DFT results

According to DFT-PBEsol, orthorhombic AlLaPAs in Pmm2 has a volume of 28.0 Å³ per atom.
At the DFT-r2SCAN level, tetragonal Pb$_2$LaNaO$_6$ in I$\bar{4}$2m shows a volume of 14.5 Å³ per atom.
At the DFT (LDA) level, trigonal Ga$_4$N$_3$Sb in P3m1 shows a volume of 14.8 Å³ per atom.
According to DFT-PBEsol, In6PNAs4 in Pmm2 (-1.2% biaxial strain in the (001) plane) has a volume of 24.9 Å³ per atom.
According to rigid-ion Morse (force field), monoclinic SnSi$_2$O$_6$ in C2/c has a volume of 12.2 Å³ per atom.
According to DFT-PBE, tetragonal BiLiS$_2$ in P4/mmm ((001) plane strained biaxially by +2.25%) has a volume of 22.7 Å³ per atom.
At the DFT (LDA) level, K<sub>4</sub>ZnP<sub>2</sub> in C222<sub>1</sub> ((001)-plane biaxial strain: +3%) shows a volume of 30.2 Å³ per atom. As measured, unstrained K4ZnP2 (R-3m) has a volume of 34.53 Å³/atom (diffraction).
According to PBE+D3(BJ), monoclinic ordered PtS$_{0.5}$Se$_{1.5}$ in P2/m has a volume of 19.2 Å³ per atom.
According to DFT-PBEsol, rock-salt scandium nitride ((001) plane strained biaxially by +3%) has a volume of 11.7 Å³ per atom. As measured, unstrained ScN (Fm-3m) has a volume of 11.39 Å³/atom (diffraction).
According to SevenNet-0 (machine-learned potential), Pb2HfSnO6 in I4mm (at 2 GPa) has a volume of 14.1 Å³ per atom.
According to DFT-PBE, tetragonal TaBiSr$_2$O$_6$ in P4/mmm (at 3 gigapascals) has a volume of 15.3 Å³ per atom.
At the PBE+D3(BJ) level, Sn4GeS5Se5 in P3m1 (-1.5% biaxial strain in the (0001) plane) shows a volume of 22.9 Å³ per atom.
At the DFT-PBE level, Sr2TiNbO6 in P4/mmm (-1% biaxial strain in the (001) plane) shows a volume of 12.7 Å³ per atom.
According to DFT-PBEsol, tetragonal Na$_3$PaF$_8$ (sodium octafluoroprotactinate(V)) in I4/mmm (uniaxially strained by +1.2% along [001]) has a volume of 13.6 Å³ per atom. When unstrained Na3PaF8 (I4/mmm) is measured, the volume is 13.38 Å³/atom (100 K, diffraction).
At the DFT (LDA) level, trigonal CuAl$_2$ (copper dialuminide) in P$\bar{3}$m1 shows a volume of 13.9 Å³ per atom. As measured, CuAl2 (I4/mcm) has a volume of 14.96 Å³/atom (diffraction).
According to SevenNet-0 (machine-learned potential), β-tellurium trioxide ((0001) plane strained biaxially by -3%) has a volume of 11.6 Å³ per atom. When unstrained TeO3 (R-3c) is measured, the volume is 11.27 Å³/atom (diffraction).